a Rb2AgNbS4(010) slab (Fddd) (slab thickness = 13.5 Å) was studied in hybrid DFT (HSE06), where its ionization energy equals 5.4 eV.
Within DFT (PBEsol), a neutral P-on-Ru antisite defect (PRu) (11-fold site) in YRu6P4 (P-6m2) (33 atoms per supercell, pure elements as reference) is found to have a formation energy of 1.5 eV.
Within hybrid DFT (HSE06), YCo2Ge2 (P4/nmm) (remark: doubtful: it includes the strain energy of another functional's geometry) is found to have a formation energy of -0.4 eV/atom.
Within DFT (r2SCAN), a neutral Ti vacancy in TiCoSi (P4/nmm) (24-atom cell, from the pure elements) is found to have a formation energy of 3.8 eV.
KCrSeTe (R3m) was studied in hybrid DFT (HSE06), where its largest spin moment on one atom equals 3.344 μB.
Within hybrid DFT (HSE06), the (010) surface of AgCuAu2Sn2 (Cmme) (19.9 Å film) is found to have a work function of 4.6 eV.
Hf replacing Ti (HfTi) in TiPtNiZn (I-4m2) (substitution level 1/8) was studied in DFT (PBEsol), where its substitution energy equals 0.0 eV.
PdSbF6 (Fm-3m) was studied in hybrid DFT (HSE06) (remark: doubtful: the cells may be in different spin or electronic states, so their differences needn't come from the stated change), where its density of states within about 0.2 eV of the Fermi level equals 0.683 states/eV per atom.
Within r²SCAN+rVV10, a TiCo2Al2(110) slab (I4mm) (slab thickness = 11.9 Å) is found to have a work function of 4.6 eV.
Within DFT-LDA, Bi replacing Ta (BiTa) in 3R-tantalum diselenide (6.25% Bi-doped) is found to have a density of states within about 0.4 eV of the Fermi level of 0.570 states/eV per atom.
a LuFe2Si2(100) slab (I4/mmm) (slab thickness = 3.9 Å) was studied in HSE12s, where its density of states within about 0.2 eV of the Fermi level equals 0.270 states/eV per atom, its spin polarisation near the Fermi level equals 45.37 % and its largest spin moment on one atom equals 2.816 μB.
CaFe2C2 (Fddd) was studied in DFT (PBEsol), where its theoretical band gap equals 0.0 eV.
The (110) surface of La2Ni (C2/m) (14.0 Å film) was studied in BLYP (remark: doubtful: the cells may differ in a second way, such as a distortion that only some of them made, so their differences needn't come from the stated change), where its work function equals 1.4 eV.
a MgB(11-20) slab (R-3m) (slab thickness = 4.7 Å) was studied in DFT-LDA, where its work function equals 4.0 eV.
Within PBEsol+DMFT, K4FeOsRu2O12 (R3m) is found to have a largest lasting moment of a d shell in the paramagnet of 4.560 μB and a largest instantaneous moment of a d shell of 4.606 μB.
Within DFT-LDA, the (100) surface of Mg2HfO4 (C2/m) (5.3 Å film) (remark: doubtful: it includes the strain energy of another functional's geometry) is found to have a surface energy of 1.0 J/m2.
Within HSEsol, a CaMnF6(100) slab (C2/m) (slab thickness = 3.9 Å) is found to have a net magnetic moment of 0.4 μB/atom.
Se substituting for Cu in La2Cu2O5 (Pbam) (1 in 8) was studied in DFT (r2SCAN), where its density of states within about 0.4 eV of the Fermi level equals 0.188 states/eV per atom.
Within DFT (r2SCAN), a L12 NbIr3(311) slab (slab thickness = 4.7 Å) is found to have a density of states within about 0.2 eV of the Fermi level of 0.816 states/eV per atom.
CsTiSe2 (C2/c) was studied in PBE0, where its net magnetic moment equals 0.2 μB/atom.
Within hybrid DFT (HSE06), a neutral B interstitial defect (B(i)) in Ti3SiCN (P-3m1) (48 atoms per supercell, pure elements as reference) (remark: doubtful: it includes the strain energy of another functional's geometry) is found to have a formation energy of 1.1 eV.
Within DD-r²SCANH, Br replacing O (BrO) (4-fold site) in BaSiP2O8 (C2/m) (substitution level 1/24) is found to have a theoretical widest gap near the Fermi level of 4.657 eV, a theoretical gap between filled and empty levels of 4.657 eV, a net spin moment of the cell of 1 μB and a largest spin moment on one atom of 0.188 μB.
In the lab, undoped WO3 (phase not stated) shows a band gap of 2.6 eV (direct). Ti replacing W (TiW) in tungsten trioxide (Pbcn) (substitution level 1/8) was studied in DFT (PBEsol) (remark: doubtful: the moment doesn't fit the electron count, so bands are partly filled on this k-mesh), where its theoretical widest gap near the Fermi level equals 1.102 eV and its theoretical gap between filled and empty levels equals 0.000 eV.
Within r²SCAN+rVV10, a TaCo2B4(001) slab (Immm) (slab thickness = 6.2 Å) is found to have a work function of 5.1 eV.
Zn8AgSe9 (R3m) (two widely spaced dopants) was studied in hybrid DFT (HSE06) (remark: doubtful: it includes the strain energy of another functional's geometry), where its interaction energy of the pair (negative for attraction) equals -0.144 eV.
As measured, GeS0.25Se0.75 (alloy, Pnma) has a band gap of 1.27 eV (nanostructure, diffuse reflectance). A neutral vacant Ge site (VGe) (site 2 of 4) in Ge4SSe3 (Pc) (simulation box of 32 atoms) was studied in DD-RSH-CAM, where its theoretical widest gap near the Fermi level equals 0.839 eV and its theoretical gap between filled and empty levels equals 0.558 eV.
Within r²SCAN+D3(BJ), Ga replacing Si (GaSi) (3-fold site) in dibarium silicide (P31m) (substitution level 1/9) is found to have a theoretical gap between filled and empty levels of 0.000 eV.
Within MS-B86bl, Ag substituting for Cu (site 3 of 3) in NiCu2Zn3 (P-3m1) (1 in 12) is found to have a density of states within about 0.4 eV of the Fermi level of 0.349 states/eV per atom.
A freestanding sheet of 4Hb-tantalum disulfide (1 monolayer) was studied in HISS+SOC, where its theoretical band gap equals 0.0 eV.
Within PET-OMAD-S (machine-learned potential), Hf6GaBi2 (P-62m) is found to have a formation energy of -0.3 eV/atom.
Within rev-vdW-DF2, La replacing Zr (LaZr) (site 1 of 3) in HfZr3S7Se (P3m1) (substitution level 1/9) is found to have a substitution energy of 0.7 eV.
a CeIr2Sn2(100) slab (P4/nmm) (slab thickness = 8.8 Å) was studied in DFT (r2SCAN) (remark: doubtful: it includes the strain energy of another functional's geometry), where its surface energy equals 1.0 J/m2.